Computed values

GeSiCSn (space group Cm)
functional: LDA
volume: 17.7 Å³/atom

GdAgS2 (space group R3m)
functional: PBE
largest spin moment on one atom: 6.778 μB

InYSb2N4 (space group Pmm2)
functional: PET-OMAD-S (machine-learned potential)
remark: without LO-TO splitting
top optical phonon: 464 cm-1

GaAlB2N4 (space group Cm)
functional: MACE-MPA-0 (machine-learned potential)
bulk modulus: 225 GPa

Li6Mg5Al (space group P3m1)
functional: PBE
density: 1.316 g/cm³
mean distance to the nearest neighbour: 2.885 Å
lattice constant a: 4.817 Å
lattice constant c: 11.94 Å
mean distance from the Mg site to its first shell of neighbours: 3.107 Å

MoO3 (space group Pm-3m)
functional: PBE
shear modulus (Hill average): 112.2 GPa
Young's modulus (Hill average): 285.6 GPa
elastic constant C11: 536.3 GPa
elastic constant C12: 46.52 GPa
elastic constant C44: 62.42 GPa
Poisson's ratio (Hill average): 0.273

SiGe (space group R-3m), -1% uniaxial strain along [11-20]
functional: PET-OMat-S (machine-learned potential)
remark: without LO-TO splitting
top optical phonon: 458 cm-1
measured: Si0.5Ge0.5 (diamond-type random alloy, Fd-3m): highest zone-centre phonon = 490 cm⁻¹ (film, 300 K, Raman scattering)

HfNiSi (space group F-43m)
functional: GW (G₀W₀@PBE)
calculated band gap: 1.34 eV